Simulation summary

Q: What does DD-r2SCANH with spin-orbit coupling give for Ca5Zr3Ge6SiTeO28 [P1]?
A: The calculated bandgap energy is 5.4 eV.

Q: What does r2SCAN+rVV10 give for Ru3P4 [C2/m]?
A: The calculated bandgap energy is 0.0 eV.

Q: What does r2SCAN+rVV10 give for ErOHSe [Pnma] (remark: 4f levels left out)?
A: The calculated bandgap energy is 2.6 eV.

Task: estimate the r2SCAN+U result for Ni2Zn2O5 [C2/m].
Answer: calculated bandgap energy 0.8 eV

Q: What does HSE06 hybrid DFT give for ScY3O6 [Ia-3]?
A: The calculated bandgap energy is 5.4 eV.

Q: What does r2SCAN meta-GGA give for Eu3Dy2Si3 [I4/mcm] (remark: 4f levels left out)?
A: The calculated bandgap energy is 0.0 eV.

Q: What does r2SCAN+rVV10 give for RhSiSb [Cmce]?
A: The calculated bandgap energy is 0.0 eV.

Q: What does r2SCANh give for BaSbO3 [Fm-3m]?
A: The calculated bandgap energy is 1.6 eV.
Experiment gives it a smallest direct gap of 2.54 eV (breathing-distorted cubic perovskite, powder, 300 K, diffuse reflectance spectroscopy).

Task: estimate the HSE06 hybrid DFT result for NiAs-type chromium monoselenide.
Answer: calculated bandgap energy 0.0 eV

Task: estimate the DD-r2SCANH with spin-orbit coupling result for InPaO4 [Pbcn].
Answer: calculated bandgap energy 5.3 eV

Task: estimate the r2SCAN meta-GGA result for V2WO8 [Cm].
Answer: calculated bandgap energy 1.6 eV

Task: estimate the r2SCAN+rVV10 result for Al2WAs4 [P1].
Answer: calculated bandgap energy 0.0 eV

Task: estimate the r2SCAN+rVV10 result for Be2Bi3 [P-3m1] (no spin).
Answer: calculated bandgap energy 0.0 eV

Task: estimate the GW (G₀W₀@r2SCAN) result for TiIn6MgNa8S16 [R-3m] (start: r²SCAN).
Answer: calculated bandgap energy 1.5 eV

Task: estimate the r2SCAN meta-GGA result for CdIrFe3 [P-1].
Answer: calculated bandgap energy 0.0 eV

Task: estimate the r2SCAN+rVV10 result for TiY4Sb5 [P-3m1].
Answer: calculated bandgap energy 0.0 eV

Q: What does r2SCAN meta-GGA give for Ti3Ca5Se11 [P1] (ISPIN = 1)?
A: The calculated bandgap energy is 0.0 eV.

Q: What does r2SCAN+rVV10 give for BiGe4Te5 [Immm]?
A: The calculated bandgap energy is 0.0 eV.

Q: What does HSE06 hybrid DFT give for Rb3AsSe4 [Pnma]?
A: The calculated bandgap energy is 2.3 eV.

Q: What does r2SCAN+rVV10 give for Ti2CrO7 [P-3]?
A: The calculated bandgap energy is 2.5 eV.

Task: estimate the HSE06 hybrid DFT result for P3O6F3 [R3m].
Answer: calculated bandgap energy 7.6 eV

Q: What does HSE06 hybrid DFT give for Mo2AlSr2Ba2LiO12 [I41/amd]?
A: The calculated bandgap energy is 3.3 eV.

Q: What does G0W0 with spin-orbit coupling give for Zn2TeSe [P-4m2]?
A: The calculated bandgap energy is 2.1 eV.
When ZnSe0.5Te0.5 (alloy, F-43m) is measured, the band gap is 2.3 eV.

Task: estimate the r2SCAN meta-GGA result for AgCrZr2 [P4mm].
Answer: calculated bandgap energy 0.0 eV

Q: What does r2SCAN meta-GGA give for HfGa2O3 [Pc]?
A: The calculated bandgap energy is 0.0 eV.

Task: estimate the HSE06 hybrid DFT result for Cu2ZnO2 [P212121].
Answer: calculated bandgap energy 2.1 eV

Q: What does HSE06 hybrid DFT give for Mg3SbN [Pm-3m]?
A: The calculated bandgap energy is 1.4 eV.
When Mg3SbN (Pm-3m) is measured, the smallest direct gap is 1.3 eV (film, 295 K, optical absorption onset).

Q: What does r2SCAN meta-GGA give for TaCu2O4 [Cc]?
A: The calculated bandgap energy is 0.0 eV.

Task: estimate the r2SCAN+rVV10 result for SnScBiO5 [P21/c].
Answer: calculated bandgap energy 3.5 eV

Task: estimate the r2SCAN meta-GGA result for Cu2O3 (copper sesquioxide) [Fdd2].
Answer: calculated bandgap energy 0.4 eV

Task: estimate the HSE06 hybrid DFT result for ZrBeMgSiN4 [Pc].
Answer: calculated bandgap energy 4.2 eV

Task: estimate the r2SCAN+rVV10 result for Zn3As2 [Cmcm] (no spin).
Answer: calculated bandgap energy 0.0 eV
When Zn3As2 (I41/acd) is measured, the band gap is 1.0 eV.